formula; space group; case; theory; remark; result; observed
Tl2SiSe3; P-1; neutral Se-on-Tl antisite defect (8-fold site), 36-atom supercell; mBEEF; doubtful; calculated maximum bandgap in the neighbourhood of the Fermi energy 1.328 eV; undoped Tl2SiSe3 (phase not stated): band gap 2.1 eV
MgMoN2; P63/mmc; -; r²SCAN-L; -; "calculated maximum bandgap in the neighbourhood of the Fermi energy 0.787 eV; calculated ε(lowest unoccupied) − ε(highest occupied) 0.787 eV"; -
Ga2Al4AsSb5; P3m1; -; TASK; -; "calculated maximum bandgap in the neighbourhood of the Fermi energy 1.268 eV; calculated ε(lowest unoccupied) − ε(highest occupied) 1.268 eV"; -
Hg2Zn2Se3Te; R3m; neutral Zn vacancy (site 2 of 2), 32-atom cell; HSE06; doubtful: the moment doesn't fit the electron count, so bands are partly filled on this k-mesh; "calculated maximum bandgap in the neighbourhood of the Fermi energy 0.399 eV; calculated ε(lowest unoccupied) − ε(highest occupied) 0.000 eV; total spin moment m_s of the cell 1 Bohr magnetons; largest atomic spin magnetic moment 0.225 Bohr magnetons"; -
SiGe; P21/m; As substituting for Ge (next to 1 Ge and 3 Si), 25% As; HSE06; -; "calculated maximum bandgap in the neighbourhood of the Fermi energy 0.631 eV; calculated ε(lowest unoccupied) − ε(highest occupied) 0.000 eV"; Si0.5Ge0.5 (alloy, amorphous): optical gap 1.45 eV (film, hydrogenated a-Si,Ge:H, about 50 at.% Ge, glow discharge, Tauc plot)
RbMgBi; P4/nmm; -; r²SCAN0; -; "calculated maximum bandgap in the neighbourhood of the Fermi energy 1.733 eV; calculated ε(lowest unoccupied) − ε(highest occupied) 1.733 eV"; -
FeGa3; P4_2/mnm; substitutional Hf impurity at the Fe site, substitution level 1/8; HISS; -; "calculated maximum bandgap in the neighbourhood of the Fermi energy 0.621 eV; calculated ε(lowest unoccupied) − ε(highest occupied) 0.621 eV"; -
SnSi3C2Ge2; C2; neutral Sn-site vacancy, 32-atom supercell; mBEEF; -; "calculated maximum bandgap in the neighbourhood of the Fermi energy 0.291 eV; calculated ε(lowest unoccupied) − ε(highest occupied) 0.000 eV"; -
In2Ga2PAs3; Fmm2; neutral As-on-P antisite, 32-atom cell; HSE06; -; "calculated maximum bandgap in the neighbourhood of the Fermi energy 0.858 eV; calculated ε(lowest unoccupied) − ε(highest occupied) 0.858 eV"; -
Ge2ZrF8; C2/m; -; HSE06; -; "calculated maximum bandgap in the neighbourhood of the Fermi energy 5.648 eV; calculated ε(lowest unoccupied) − ε(highest occupied) 5.648 eV"; -
PtS; P42/mmc; -; r2SCAN; doubtful; "calculated maximum bandgap in the neighbourhood of the Fermi energy 0.790 eV; calculated ε(lowest unoccupied) − ε(highest occupied) 0.790 eV"; optical gap 0.8 eV (298 K)
SO3; P2_1/c; -; HISS; -; "calculated maximum bandgap in the neighbourhood of the Fermi energy 8.683 eV; calculated ε(lowest unoccupied) − ε(highest occupied) 8.683 eV"; -
wurtz-stannite Ag2CdGeS4; -; substitutional Hg impurity at the Cd site, substitution level 1/4; DD-RSH-CAM; -; "calculated maximum bandgap in the neighbourhood of the Fermi energy 2.125 eV; calculated ε(lowest unoccupied) − ε(highest occupied) 2.125 eV"; undoped Ag2CdGeS4 (Pna21): band gap 2.32 eV (UV/vis/NIR diffuse reflectance)
Pb4Sn2Se3Te3; P1; -; LDA; -; "calculated maximum bandgap in the neighbourhood of the Fermi energy 0.289 eV; calculated ε(lowest unoccupied) − ε(highest occupied) 0.289 eV"; -
BaTiO3; Pm; -; HSE06; -; "calculated maximum bandgap in the neighbourhood of the Fermi energy 3.385 eV; calculated ε(lowest unoccupied) − ε(highest occupied) 3.385 eV"; BaTiO3 (tetragonal perovskite): band gap 3.2 eV (approximate value)
CdHg3ZnTe5; C2; substitutional Bi impurity at the Hg site (site 2 of 3), substitution level 1/9; HSE06; -; "calculated maximum bandgap in the neighbourhood of the Fermi energy 0.868 eV; calculated ε(lowest unoccupied) − ε(highest occupied) 0.000 eV"; -
W4STe7; Pm; neutral S-on-Te antisite defect (site 5 of 7), 24-atom supercell; r²SCAN+rVV10; -; "calculated maximum bandgap in the neighbourhood of the Fermi energy 0.745 eV; calculated ε(lowest unoccupied) − ε(highest occupied) 0.745 eV"; -
ScVCr2O6; R3; Mg substituting for Cr (site 1 of 2), 1 in 8; HISS; doubtful; calculated maximum bandgap in the neighbourhood of the Fermi energy 1.570 eV; -
Cs3RbAg2Bi2; Pm; K substituting for Cs (site 1 of 3), 8.33% K; HSE06; -; "calculated maximum bandgap in the neighbourhood of the Fermi energy 1.216 eV; calculated ε(lowest unoccupied) − ε(highest occupied) 1.216 eV"; -
melilite-type Sr2MgSi2O7; -; substitutional Au impurity at the Mg site, substitution level 1/4; HISS; -; "calculated maximum bandgap in the neighbourhood of the Fermi energy 2.802 eV; calculated ε(lowest unoccupied) − ε(highest occupied) 2.740 eV; total spin moment m_s of the cell 1 Bohr magnetons; largest atomic spin magnetic moment 0.459 Bohr magnetons"; undoped Sr2MgSi2O7 (P-421m): optical gap 7.29 eV (powder, 10 K, host exciton peak in synchrotron VUV excitation spectrum)
In3Ga2Al3P8; Pm; -; AM05; -; "calculated maximum bandgap in the neighbourhood of the Fermi energy 1.239 eV; calculated ε(lowest unoccupied) − ε(highest occupied) 1.239 eV"; -
La2Zr2O7; Fd-3m; substitutional C impurity at the O site (next to 4 La), substitution level 1/28; DD-RSH-CAM; doubtful: the run may have ended in a false, metastable or unconverged electronic or spin state; "calculated maximum bandgap in the neighbourhood of the Fermi energy 2.159 eV; calculated ε(lowest unoccupied) − ε(highest occupied) 0.000 eV"; -
Zn4As2Se; Cmcm; -; PBE0; -; "calculated maximum bandgap in the neighbourhood of the Fermi energy 1.655 eV; calculated ε(lowest unoccupied) − ε(highest occupied) 1.655 eV"; -
FrRb2Ag3Sb2; R-3m; neutral Ar interstitial, 32-atom cell; PBEsol; -; "calculated maximum bandgap in the neighbourhood of the Fermi energy 0.867 eV; calculated ε(lowest unoccupied) − ε(highest occupied) 0.867 eV"; -
Ga4Al3P3As4; R3m; -; HSE06; -; "calculated maximum bandgap in the neighbourhood of the Fermi energy 1.987 eV; calculated ε(lowest unoccupied) − ε(highest occupied) 1.987 eV"; -
NiTi2O5; Cmcm; -; B3PW91; -; "calculated maximum bandgap in the neighbourhood of the Fermi energy 3.308 eV; calculated ε(lowest unoccupied) − ε(highest occupied) 3.308 eV; largest atomic spin magnetic moment 1.692 Bohr magnetons"; -
La2Zn2AsSbO2; P4mm; -; PBEsol+U; -; "calculated maximum bandgap in the neighbourhood of the Fermi energy 0.219 eV; calculated ε(lowest unoccupied) − ε(highest occupied) 0.219 eV"; -
Sc2In3GaN6; Pm; -; B3LYP; -; "calculated maximum bandgap in the neighbourhood of the Fermi energy 1.800 eV; calculated ε(lowest unoccupied) − ε(highest occupied) 1.800 eV"; -
geikielite (MgTiO3); -; -; LDA; -; "calculated maximum bandgap in the neighbourhood of the Fermi energy 3.572 eV; calculated ε(lowest unoccupied) − ε(highest occupied) 3.572 eV"; band gap 3.7 eV (298 K)
rock-salt CdS; Fm-3m; Sc substituting for Cd, 1 in 16; HSE06; -; "calculated maximum bandgap in the neighbourhood of the Fermi energy 1.224 eV; calculated ε(lowest unoccupied) − ε(highest occupied) 0.000 eV"; undoped CdS (P63mc): band gap 2.4 eV (295 K)
Ag2CuPS4; I-4; -; B3LYP; -; "calculated maximum bandgap in the neighbourhood of the Fermi energy 2.698 eV; calculated ε(lowest unoccupied) − ε(highest occupied) 2.698 eV"; -
Cd3HgZn2Se6; Cm; -; HSE06; -; "calculated maximum bandgap in the neighbourhood of the Fermi energy 1.349 eV; calculated ε(lowest unoccupied) − ε(highest occupied) 1.349 eV"; -